Calculated properties

| formula | space group | case | theory | remark | result | experimental value |
|---|---|---|---|---|---|---|
| bismuth sulfide chloride | P3m1 | cell parameters taken from BiSBr | r2SCAN+D3(BJ) | - | lowest optical phonon at the zone centre (negative if imaginary) 91.63 cm⁻¹ | - |
| Ca2PtCu3 | R-3m | - | PET-OMat-S (machine-learned potential) | without LO-TO splitting | highest zone-center phonon 215 cm-1 | - |
| RbAgBr2 | R-3m | cell parameters taken from RbKBr2 | DFT (r2SCAN) | doubtful: two programs disagree under PBEsol | birefringence (extraordinary less ordinary index) -0.088 | - |
| BaAuF5 | P-1 | - | DFT (PBEsol) | - | formation energy -2.27 eV/atom | - |
| K4IClBr2 | I-4 | (001) biaxial strain, ε = +0.75% | evGW0@r2SCAN | - | calculated band gap 7.15 eV | - |
| 2H-tungsten diselenide | - | +1% [11-20] uniaxial strain | r2SCAN+D3(BJ) | - | lattice constant a 3.303 Å; lattice constant c 13.05 Å; density 9.154 g/cm³; mean distance to the nearest neighbour 2.528 Å; shortest distance from W to its first shell of neighbours 2.528 Å; longest distance from W to its first shell of neighbours 2.536 Å | unstrained WSe2 (P63/mmc): a = 3.29, c = 12.97 Å (diffraction), density 9.2 g/cm³ |
| GaAl5N6 | P31m | - | DFT (PBEsol) | - | electron effective mass 0.29 m_e | - |
| CuAl3P2Te2 | P-4m2 | - | DFT (PBEsol) | - | elastic constant C33 97.86 GPa; elastic constant C44 41.37 GPa; Poisson's ratio (Hill average) 0.301; longitudinal speed of sound in a polycrystal 5.308 km/s; transverse speed of sound in a polycrystal 2.832 km/s; elastic Debye temperature 329.1 K | - |
| K2InBiIBr5 | P1 | - | DFT (PBEsol) | - | lowest optical phonon at the zone centre (negative if imaginary) 31.39 cm⁻¹; mean electronic relative permittivity 5.127; long-wavelength refractive index (mean over directions) 2.264 | - |
| Li2AgSn | F-43m | - | vdW-DF2 | - | volume 19.6 Å³/atom | volume 17.58 Å³/atom (diffraction) |
| rock-salt barium telluride | Fm-3m | (110) biaxial strain, ε = +1.5% | HSE06@PBE | - | calculated band gap 2.15 eV | - |
| Sr2AuP | R-3m | - | DFT (r2SCAN) | without LO-TO splitting | highest zone-center phonon 216 cm-1 | - |
| MgSc2HfO6 | R3 | - | BLYP | doubtful | hole mass (harmonic mean over directions) 2.727 m_e | - |
| Nb2Mo3 | C2/m | - | hybrid DFT (HSE06) | - | lowest optical phonon at the zone centre (negative if imaginary) 150.5 cm⁻¹ | - |
| SrPbLaTaO6 | Cm | - | DFT (PBEsol) | doubtful | hole mass (harmonic mean over directions) 2.114 m_e | - |
| Ba2ZrMnO6 | Fm-3m | - | MN15-L | not the ground state | magnetic moment 0.30 μB/atom | - |
| SrPd2In | P63/mmc | +1% [11-20] uniaxial strain | DFT (r2SCAN) | - | lattice constant a 4.611 Å; lattice constant c 10.26 Å; density 7.242 g/cm³; mean distance to the nearest neighbour 2.805 Å; shortest distance from Sr to its first shell of neighbours 3.094 Å; longest distance from Sr to its first shell of neighbours 3.714 Å | - |
| BaCa2S3 | Immm | - | DFT (r2SCAN) | - | static dielectric constant 15.2 | - |
| La2PdCu | P4/mmm | - | DFT (r2SCAN) | - | volume 24.5 Å³/atom | - |
| Cd8S6SeTe | R3m | - | r2SCAN50 | - | calculated band gap 2.81 eV | - |
| CsRb2ReO4 | I-4 | - | DFT (PBEsol) | - | volume 21.7 Å³/atom | - |
| RbLiHgSe2 | I-4m2 | - | PET-OMAD-S (machine-learned potential) | - | shear modulus (Hill average) 12.25 GPa; Young's modulus (Hill average) 31.38 GPa; elastic constant C11 54.04 GPa; elastic constant C12 8.97 GPa; elastic constant C13 14.08 GPa; elastic constant C33 34.94 GPa | - |
| MoPt2-type VPt2 | - | - | hybrid DFT (HSE06) | - | lowest optical phonon at the zone centre (negative if imaginary) 110.2 cm⁻¹ | - |
| Ge7S2Se2Te3 | C2/m | - | optB88-vdW | - | calculated band gap 0.17 eV | - |